rhombohedral AlAs4Ga4Sb (space group R3m), point defect Vac_{As} (q = 0) (site 2 of 4), 30 atoms per supercell, pure elements as reference by DFT-r2SCAN -> energy of formation 4.5 eV
monoclinic IrPZr2(010) slab (space group P21/m), film 5.7 angstroms in thickness by DFT (LDA) -> density of electronic states g(E) within roughly 0.2 eV on either side of the Fermi level 0.912 states/eV per atom
A-type La2O3, point defect Eu_{La}, sublattice concentration 1/18 by DD-r²SCANH -> calculated electronic gap between occupied and empty levels 4.381 eV, net spin magnetisation per cell 6 μB, highest spin magnetic moment among all atomic sites 5.981 μB
Ba2Nb5O9 (space group P4/mmm), Lu substituting for Ba, 1 in 4 by MS-PBEl (remark: doubtful: it includes the strain energy of another functional's geometry) -> energy of substitution 2.3 eV
α-N3Rb by DFT-r2SCAN -> cell length a 6.306 Å, unit-cell edge length c 7.453 Å; vs measured: a = 6.31 Å (diffraction)
hexagonal ErNi6Si4Y (space group P6/mmm) by DFT-HSE06 (remark: not the ground state; doubtful: the cells may be in different spin or electronic states, so their differences needn't come from the stated change) -> volume per atom 14 Å^3/atom
monoclinic ordered InAs0.4Sb0.6 (space group Cm) by DFT-PBEsol -> volume per atom 32 Å^3/atom
Ca4MgSe5 (space group R-3m), neutral Se vacancy (site 2 of 3), 40-atom cell, from the pure elements by DFT-HSE06 -> energy of formation 4.9 eV
orthorhombic SiTi (space group Cmcm) by DFT (LDA) (remark: doubtful: it includes the strain energy of another functional's geometry) -> ΔEf -0.8 eV per atom; vs measured: SiTi (Pnma): formation enthalpy -164.6 kJ/mol (298 K)
Ga4NP2Sb (space group P3m1), (11-20) surface, 5.7 Å film by DFT-HSE06 -> EA 4.1 eV
orthorhombic O3Sr2Zn (space group Pnma), point defect S_{O} (site 1 of 3), sublattice concentration 1/24 by r²SCAN+D4 -> energy of substitution 1.8 eV
corundum-type O3Ti2 by DFT-PBEsol -> ΔEf -3.0 eV per atom; vs measured: formation enthalpy -1520.9 kJ/mol (β, 298 K)